First-principles data

Formula & Symmetry & System & Functional & Remark & Result & observed \\
\hline
S3 Se5 W4 & P3m1, trigonal & uniaxial [0001] strain of +2.25% & r²SCAN+D3(BJ) & - & atomic volume 19.9 Å^3/atom & - \\
Co1 Fe1 Pt2 & Cmmm, orthorhombic & - & PET-OMat-S (machine-learned potential) & - & atomic volume 13.8 Å^3/atom & - \\
Hf1 N1 Ta1 & Pm, monoclinic & - & DFT (r2SCAN) & - & ⟨d⟩ from the Ta site to its 3 NNs 2.190 Å & - \\
Ca3 Fe2 O6 & I4/mmm, tetragonal & - & rigid-ion Morse (force field) & - & modulus of rigidity (Hill average) 50.69 GPa; modulus of elasticity (Hill average) 134.6 GPa; elastic constant C$_{11}$ 193.3 GPa; elastic constant C$_{12}$ 158.7 GPa; elastic constant C$_{13}$ 63.64 GPa; elastic constant C$_{33}$ 224.4 GPa & - \\
C3 Ge3 Nb1 Si5 & P3m1, trigonal & - & DFT (PBE) & - & atomic volume 16.0 Å^3/atom & - \\
Al1 In1 P1 Sb1 & Pmm2, orthorhombic & biaxially strained by -2% in the (001) plane & hybrid DFT (HSE06) & - & calculated smallest valence-to-conduction band gap at the same k-point 0.716 eV & - \\
8H-ZnS & P63mc & -3% biaxial strain in the (0001) plane & DFT (PBE) & - & harmonic mean of the directional hole effective masses 0.429 m_0; E(ε) − E(0) 18.57 meV per atom; half-trace of the in-plane stress tensor (compression negative) -4.809 GPa & unstrained ZnS (phase not stated): hole mass = 0.59 m_e \\
rutile SnO2 & P42/mnm & +0.8% biaxial strain in the (001) plane & revTPSS & - & electron effective mass m* 0.17 m_0 & unstrained SnO2 (P42/mnm): electron mass = 0.3 m_e (density-of-states) \\
Mg1 Te3 Zn2 & Cm, monoclinic & uniaxial [100] strain of +2% & DFT (PBEsol) & without LO-TO splitting & top zone-centre optical mode 280 cm^-1 & - \\
TiO$_{2}$ (titanium(IV) oxide) & P6$_{2}$22, hexagonal & - & CHGNet 0.3.0 (machine-learned potential) & - & atomic volume 20.2 Å^3/atom & TiO2 (P42/mnm): volume = 10.39 Å³/atom (300 K, diffraction) \\
In2AlSb3 & Imm2 & - & DFT (PBEsol) & - & density ρ 5.274 g/cc; avg. NN distance r$_{NN}$ 2.716 Å; lattice parameter a 4.526 Å; unit cell dimension b 13.55 Å; length of lattice vector c 6.386 Å; ⟨d⟩ from the Sb site to its 4 NNs 2.769 Å & - \\
Mg1 Pb1 S1 Se1 & R3m, rhombohedral & - & DFT (PBE) & - & elastic constant C$_{13}$ 39.52 GPa; elastic constant C$_{33}$ 95.87 GPa; elastic constant C$_{44}$ 35.71 GPa & - \\
MoS2 & - & sheet, +0.75% uniaxial strain along a shortest lattice vector & DFT (PBEsol) & - & E(ε) − E(0) 0.555 meV per atom; uniaxial stress as force per unit width (positive for tension) 0.967 N/m & - \\
C1 Ti1 W1 & Pna2$_{1}$, orthorhombic & biaxially strained by +1.5% in the (001) plane & DFT (PBE) & - & atomic volume 12.9 Å^3/atom & - \\
Hf1 O8 Si3 & P2/m, monoclinic & - & r²SCAN+D3(BJ)-ATM & - & modulus of rigidity (Hill average) 178.4 GPa; modulus of elasticity (Hill average) 444.2 GPa; ν (Hill average) 0.245; aggregate compressional wave velocity V$_{P}$ 9.306 km/s; polycrystalline shear wave velocity 5.410 km/s & - \\
vacancy-ordered double perovskite cesium chlorostannate & - & - & PET-OMat-S (machine-learned potential) & - & atomic volume 34.6 Å^3/atom & volume = 30.78 Å³/atom (diffraction) \\